Crystal  Symmetry  System  Functional  Remark  Result  lab value
KAuF6  R-3m, rhombohedral  -  DFT (PBEsol)  -  density 4.714 g/cm3; unit-cell parameter a 7.660 Å; cell parameter along the c axis 7.280 Å  a = 7.496, c = 7.315 Å (single crystal, single-crystal X-ray diffraction)
L12 AuCu3  Pm-3m  at 4 GPa  DFT (PBEsol)  without LO-TO splitting  highest phonon wavenumber at q = 0 (without LO–TO splitting) 238 cm⁻¹  -
LiYS2  R-3m, rhombohedral  -  PET-OMAD-S (machine-learned potential)  -  bulk modulus B0 51 GPa  -
Mg4Ag4SbAs3  P-43m, cubic  -  DFT (PBEsol)  -  GH 15.78 GPa; Young's modulus (Voigt–Reuss–Hill average) 44.15 GPa; largest normal-mode wavenumber at the simulation cell's Brillouin-zone center 230.0 cm⁻¹; polycrystalline Poisson's ratio ν (Hill average) 0.399; longitudinal sound speed in the polycrystalline material 3.992 km s⁻¹; transverse acoustic velocity vT in polycrystalline form 1.636 km s⁻¹  -
LiMgPdCd  F-43m, cubic  -  PET-OMAD-S (machine-learned potential)  -  GH 24.60 GPa; Young's modulus (Voigt–Reuss–Hill average) 66.23 GPa; single-crystal elastic constant C11 83.05 GPa; single-crystal elastic constant C12 66.23 GPa; single-crystal elastic constant C44 48.56 GPa; polycrystalline Poisson's ratio ν (Hill average) 0.346  -
rocksalt AgBr  -  under 4 GPa pressure  DFT (PBEsol)  -  unit-cell parameter a 5.553 Å; density 7.284 g/cm3; average distance from each atom to its closest neighbor 2.776 Å; minimum distance from Br to its nearest neighbors 2.776 Å; longest Br bond length in the first coordination shell 2.776 Å; relative change in volume ΔV/V0 -6.215 %  AgBr (Fm-3m) at ambient pressure: density = 6.48 g/cm³ (298 K); AgBr (fcc, Fm-3m) at ambient pressure: a = 5.77 Å
hcp Cd  -  under 4 GPa pressure  DFT (PBEsol)  -  calculated energy gap 0.00 eV  Cd (P63/mmc) at ambient pressure: band gap = 0 eV (a metal, no gap)
CaZn2P2  P-3m1, trigonal  under 20 GPa pressure  DFT (PBEsol)  -  softest optical mode frequency at q = 0 (negative if unstable) 112.4 cm⁻¹; average lattice thermal conductivity at 300 K 13.60 W m-1 K-1; phonon thermal conductivity perpendicular to the c-axis at 300 K 15.26 W m-1 K-1; κL,c(300 K) 10.29 W m-1 K-1; average κL at 300 K (isotopically pure) 14.20 W m-1 K-1  CaZn2P2 (P-3m1) at ambient pressure: thermal conductivity = 3.3 W/(m K) (295 K, experimental lattice thermal conductivity)
InN  -  under 3 GPa pressure  HSEsol  -  calculated energy gap 0.76 eV  InN (P63mc) at ambient pressure: band gap = 0.7 eV (approximate)
ordered Sn0.25Si0.75  P3m1, trigonal  biaxial ε∥ = -1%, (0001) plane  DFT (r2SCAN)  -  strain perpendicular to the (0001) plane 0.326 %  -
GaAuPdSn  P3m1, trigonal  -  SevenNet-l3i5 (machine-learned potential)  -  single-crystal elastic constant C44 13.65 GPa; polycrystalline Poisson's ratio ν (Hill average) 0.453  -
HInO2  Pmn21  -  DFT (PBE)  doubtful  directionally averaged hole effective mass (harmonic mean) 1.728 m₀  -
ordered Si0.5Ge0.25Sn0.25  P-4m2, tetragonal  -  DFT (LDA)  -  atomic volume 23.5 Å3/atom  -
cubic KTaO3  -  under 20 GPa pressure  DFT (PBEsol)  -  effective mass of electrons 0.36 m₀  KTaO3 (perovskite, Pm-3m) at ambient pressure: electron mass = 0.8 m_e (density-of-states, Seebeck coefficient)
β-BaCu2S2  -  -  PET-OMat-S (machine-learned potential)  -  atomic volume 19.4 Å3/atom  BaCu2S2 (Pnma): volume = 19.67 Å³/atom (diffraction)
B2 RbI  -  -  DFT (PBEsol)  -  single-crystal elastic constant C44 5.74 GPa; polycrystalline Poisson's ratio ν (Hill average) 0.261; longitudinal sound speed in the polycrystalline material 2.379 km s⁻¹; transverse acoustic velocity vT in polycrystalline form 1.353 km s⁻¹; Debye temperature (elastic) 129.5 K  RbI (B1, Fm-3m): transverse speed of sound = 1.16 km/s (polycrystal); RbI (Fm-3m): longitudinal speed of sound = 2.24 km/s (298 K), Debye temperature = 103 K (from elastic constants); RbI (rock salt, Fm-3m): Poisson's ratio = 0.298 (300 K, Hill average of measured single-crystal constants, ultrasonic pulse)
fluorite-type CoSi2  Fm-3m, cubic  under uniaxial strain of +2% in the [110] direction  PET-MAD-S 1.6 (machine-learned potential)  without LO-TO splitting  highest phonon wavenumber at q = 0 (without LO–TO splitting) 322 cm⁻¹  -
body-centered cubic V  -  under 8 GPa pressure  DFT (r2SCAN)  -  atomic volume 12.8 Å3/atom  V (Im-3m) at ambient pressure: volume = 13.86 Å³/atom (diffraction)
L12 ScAl3  -  in the ScGa3 lattice  DFT (r2SCAN)  -  average DOS within approximately ±0.2 eV of the Fermi level 0.287 states/eV per atom  -
RuCuAl  I4mm, tetragonal  -  DFT (PBE)  -  atomic volume 13.4 Å3/atom  -
Al4As3N  P-43m, cubic  -  PET-OMAD-S (machine-learned potential)  -  GH 43.92 GPa; Young's modulus (Voigt–Reuss–Hill average) 113.1 GPa; largest normal-mode wavenumber at the simulation cell's Brillouin-zone center 480.4 cm⁻¹; formation energy referenced to the F-43m phases of AlAs and AlN 200.2 meV/atom; polycrystalline Poisson's ratio ν (Hill average) 0.288; Vickers hardness (empirical model) 6.631 GPa  -
Sr4H4Br3Cl  I4mm  -  PET-OMAD-S (machine-learned potential)  -  formation energy -1.53 eV atom⁻¹  -
rock-salt HfN  Fm-3m  +3% biaxial strain in the (001) plane  DFT (PBE)  without LO-TO splitting  highest phonon wavenumber at q = 0 (without LO–TO splitting) 510 cm⁻¹  -
AgCuSn  F-43m, cubic  -  DFT (r2SCAN)  without LO-TO splitting  highest phonon wavenumber at q = 0 (without LO–TO splitting) 182 cm⁻¹  -